Calculated properties

Task: estimate the HISS result for Ir2CoPdSi2 (space group No. 156).
Answer: near-Fermi-level density of states (DOS, window half-width ≈ 0.4 eV) 0.269 states/eV per atom, spin polarization P close to the Fermi level -8.61 % and largest local magnetic moment (spin contribution) 2.275 Bohr magnetons

Q: What does WC give for NiRu7 (space group No. 225) (remark: doubtful: it includes the strain energy of another functional's geometry)?
A: The enthalpy of formation is 0.15 eV per atom.

Q: What does r2SCAN+D3(BJ) give for TaW3Se8 (space group No. 25) (-1.6% biaxial strain in the (010) plane)?
A: The ΔE vs. the undeformed cell is 7.999 meV atom⁻¹ and the average of the two in-plane principal stresses (tension taken as positive) is -3.950 GPa.

Q: What does PET-OMAD-S (machine-learned potential) give for cubic BaSnO3 (at 2 GPa)?
A: The bulk modulus B is 158 GPa.
Experimentally, BaSnO3 (cubic perovskite, Pm-3m) has a bulk modulus of 178 GPa (powder, high-pressure x-ray diffraction).

Task: estimate the PET-OMat-S (machine-learned potential) result for Fe2S3N (space group No. 12) (C2/m order with 50% unlike pairs).
Answer: enthalpy of formation -0.20 eV per atom

Q: What does r2SCAN+SOC give for Y4AsP2Se (space group No. 10)?
A: The enthalpy of formation is -1.99 eV per atom.

Task: estimate the r2SCAN meta-GGA result for AuCuFe2O4 (space group P-6m2) (+2.4% biaxial strain in the (0001) plane, other dimensions held).
Answer: net magnetic moment μ 1.25 μ_B/atom

Task: estimate the r2SCAN meta-GGA result for Mn2AgSnSe4 (space group I-42m).
Answer: enthalpy of formation -0.57 eV per atom

Q: What does r2SCAN meta-GGA give for Ca3WO6 (space group No. 14) (-1.2% uniaxial strain along [100])?
A: The threshold energy for strong absorption (10 per micrometer) is 4.070 eV, the 589 nm reflectivity is 13.95 %, the index of refraction n for 589 nm light is 2.193, the optical extinction coefficient at a wavelength of 589 nm is 0.000, the index of refraction n for 193 nm light is 1.587 and the optical extinction coefficient at a wavelength of 193 nm is 0.575.

Q: What does DFT (PBEsol) give for VCu (space group No. 221)?
A: The computed Eg is 0.00 eV.

Task: estimate the HSE06 hybrid DFT result for Ga3NAs2 (space group No. 119) (+1.6% biaxial strain in the (001) plane).
Answer: computed lowest direct band-gap energy E_dir 0.382 eV

Task: estimate the r2SCAN+D3(BJ) result for C5H5NO (space group No. 92).
Answer: directionally averaged hole effective mass (harmonic mean) 3.645 mₑ

Task: estimate the DFT-LDA result for NaBe2Zn2P3 (space group No. 166) (R-3m order with 100% unlike pairs) (remark: doubtful: it includes the strain energy of another functional's geometry).
Answer: total energy with respect to the R-3m configuration with 67% unlike-atom pairs -16.77 meV atom⁻¹

Q: What does DFT-LDA give for Li6TeO6 (space group No. 148)?
A: The orientationally averaged electronic relative permittivity εr,∞ is 2.841, the mean long-wavelength refractive index is 1.685 and the birefringence (ne − no) is -0.022.

Task: estimate the r2SCAN meta-GGA result for SrCu2O3 (space group Cmmm) (-1.5% uniaxial strain along [001]).
Answer: computed Eg 0.00 eV

Task: estimate the PET-OMAD-S (machine-learned potential) result for Sr4In4AsP3 (space group Pm).
Answer: bulk modulus B 44 GPa